Simulation summary

crystal	space group	case	method	remark	volume [Å³ per atom]	measured
In₃AlB₂N₆	Cm	-	SevenNet-l3i5 (machine-learned potential)	-	11.4	-
wurtzite GaN	P6₃mc	at 8 GPa	DFT (PBEsol)	-	10.9	GaN (P63mc) at ambient pressure: volume = 11.52 Å³/atom (diffraction)
CdCl2-type NiI₂	-	-	vdW-DF2	not the ground state	33.2	-
Cd₂SSe	P4/mmm	-1.6% uniaxial strain along [001]	r2SCAN+D4	-	21.2	-
3C-GaP	-	-	DFT (PBEsol)	-	20.1	volume = 20.24 Å³/atom (diffraction)
cubic SrF₂	-	+1.2% biaxial strain in the (110) plane	DFT (PBEsol)	-	16.2	unstrained SrF2 (Fm-3m): volume = 16.26 Å³/atom (diffraction)
MgScGaO4	R3m	+1.5% uniaxial strain along [0001]	DFT-LDA	-	11.1	-
LaAlTa2O8	P2	-	DFT (PBE)	-	12.4	-
Pd3Cu	Cmmm	-0.8% biaxial strain in the (001) plane	DFT (PBEsol)	-	13.8	-
MoW₃S₈	R3m	-	SevenNet-l3i5+D3(BJ) (machine-learned potential)	-	17.3	-
NaLuS₂	R3̄m	-	PET-MAD-S 1.6 (machine-learned potential)	-	21.5	volume = 21.69 Å³/atom (300 K, diffraction)
MnFe₂Si	R3̄m	-3% biaxial strain in the (11-20) plane	DFT (PBE)	doubtful	10.5	unstrained MnFe2Si (Fm-3m): volume = 10.92 Å³/atom (diffraction)